Task: estimate the DFT-r2SCAN result for Mn4FeCr7N12 (P4mm).
Answer: crystallographic density Dx 6.20 g/cm3, decomposition energy ΔEd (compound minus competing phases) 30 meV/atom, cohesive energy per atom 4.82 eV/atom and total DOS at the Fermi energy 0.16 per eV per atom

Q: What does DFT-r2SCAN give for Sr2LaIr8Ge6Si2Bi (P4/mmm)?
A: The enthalpy of formation is -0.65 eV/atom.

Task: estimate the r²SCAN+rVV10 result for the (010) surface of K3GaSb2 (Ibam).
Answer: specific surface energy 0.23 J/m²

Task: estimate the r²SCAN, with faces that a learned potential relaxed and DFT didn't result for hexagonal thulium silver telluride (Tm6AgTe2) (#189) (face: (0 0 1)).
Answer: nanoparticle formation energy ΔEf at a size of 5 nm, using slab models relaxed only with a machine-learned interatomic potential -0.503 eV/atom

Q: What does r²SCAN+U give for NiFe2(PO4)2 (P21/c) (remark: the magnetic order is undecided)?
A: The magnetic moment is 0.15 μ_B/atom.

Task: estimate the an estimate of Ce³⁺'s light (r²SCAN+U ΔSCF and a learned potential's force constants, scaled to measurement) result for monoclinic Na3YI2Br4 (#14).
Answer: predicted energy of the 5d–4f luminescence of Ce³⁺ 3.25 eV

Q: What does DFT-r2SCAN give for rhombohedral lanthanum indium oxide (La3InO6) (#148) (remark: without LO-TO splitting)?
A: The highest optical phonon frequency at Γ is 539 1/cm.

Q: What does derived from HSE06, and from the study of doping limits (r²SCAN, against HSE06's band edges) give for monoclinic Ag4Hg4V3O12(AsO4) (#5)?
A: The width of the Fermi-level window between the doping limits is 0.57 eV.